Simulation summary

formula & symmetry & system & method & remark & result & lab value \\
\hline
Li/P co-doped zinc-blende AlN (8.33% Li and 8.33% P, as fractions of cation sites) & - & fully relaxed, single Al₄₀Li₄P₄N₄₈ SQS & r2SCAN+rVV10 & not checked against measurements & lattice parameter a 4.348 Å & - \\
zincblende Al₀.₆₇Sc₀.₃₃N with 4.17% of the cations replaced by Si and 4.17% of the anions by C & - & fully relaxed, single Al₃₀Sc₁₆Si₂C₂N₄₆ SQS & DFT (r2SCAN) & not checked against measurements & lattice parameter a 4.537 Å & - \\
polar orthorhombic (Pca21) HfO₂ with Mg on 3.12% of the cation sites and Nb on 6.25% of the cation sites & - & fully relaxed, single Hf₂₉Nb₂MgO₆₄ SQS & DFT-LDA & not checked against measurements & lattice parameter a 5.175 Å; cell parameter b 4.964 Å; c lattice parameter 4.989 Å & - \\
polar orthorhombic (Pca21) Hf₀.₅Zr₀.₅O₂ with Ge on 3.12% of the cation sites and Ce on 3.12% of the cation sites & - & fully relaxed, single Hf₁₅Zr₁₅GeCeO₆₄ SQS & hybrid DFT (HSE06) & not checked against measurements & lattice parameter a 5.278 Å; cell parameter b 5.047 Å; c lattice parameter 5.079 Å & - \\
polar orthorhombic (Pca21) Hf₀.₅Zr₀.₅O₂ with Al on 9.38% of the cation sites and V on 9.38% of the cation sites & - & fully relaxed, single Hf₁₃Zr₁₃Al₃V₃O₆₄ SQS & DFT-LDA & not checked against measurements & lattice parameter a 5.197 Å; cell parameter b 4.927 Å; c lattice parameter 4.972 Å & - \\
Ca-Nb co-doped wurtzite GaN with 8.33% Ca and 4.17% Nb on the cation sites & - & fully relaxed, single Ga₄₂Ca₄Nb₂N₄₈ SQS & DFT-LDA & not checked against measurements & lattice parameter a 3.213 Å; c lattice parameter 5.183 Å & - \\
layered hexagonal (held flat) AlN with O on 6.25% of the anion sites and compensating vacancies on 2.08% of the cation sites & - & clamped to the wurtzite phase's (0001) plane at -1% biaxial strain, Al47N45O3 cell & DFT (r2SCAN) & not checked against measurements & lattice parameter a 3.077 Å; c lattice parameter 4.453 Å & - \\
orthorhombic Au₂Ca & #74 & - & DFT (r2SCAN) & - & lattice parameter a 4.5971 Å; cell parameter along the b axis 7.079 Å; unit-cell parameter c 8.2452 Å & a = 4.6, b = 7.085, c = 8.055 Å (diffraction, on the paper's own axes) \\
a (100) superlattice of anatase TiO2 and SnO2 & - & 3 and 1 cation planes in turn, stress-free, space group Pmma, the ideal anatase cell's axes & DFT-LDA & not checked against measurements & lattice parameter a 3.759 Å; unit-cell edge length b 3.820 Å; unit cell parameter c 9.759 Å; volume per formula unit 35.03 Å³ & - \\
8-formula-unit perovskite BaTiO₃ cell containing 1 Zn in place of Ti and 1 vacant O site & - & zero-stress geometry with Cm symmetry, lowest-energy atomic arrangement found, axes chosen so that apc ≤ bpc ≤ cpc & DFT (PBEsol) & not checked against measurements & lattice parameter a 3.977 Å; unit-cell edge length b 3.977 Å; unit cell parameter c 4.026 Å; volume per formula unit 63.67 Å³; mean bridging-anion bond angle between neighbouring octahedra 172.8 °; largest cell-angle deviation Δθ_max from 90° 0.1 ° & - \\
GaN in the flat-layer P6_3/mmc-type hexagonal structure (planarity imposed), with Mg on 16.7% and Zr on 16.7% of cation sites & - & lattice-matched in plane to wurtzite (0001), biaxially strained by -2%, one SQS supercell (Ga₃₂Mg₈Zr₈N₄₈) & DFT-LDA & not checked against measurements & lattice parameter a 3.195 Å; c lattice parameter 5.057 Å & - \\
rock salt Al0.67Sc0.33N with Zn on 8.33% of the cation sites and O on 8.33% of the anion sites & - & stress-free, one quasi-random Al28Sc16Zn4N44O4 cell & r2SCAN+rVV10 & not checked against measurements & lattice parameter a 4.235 Å & - \\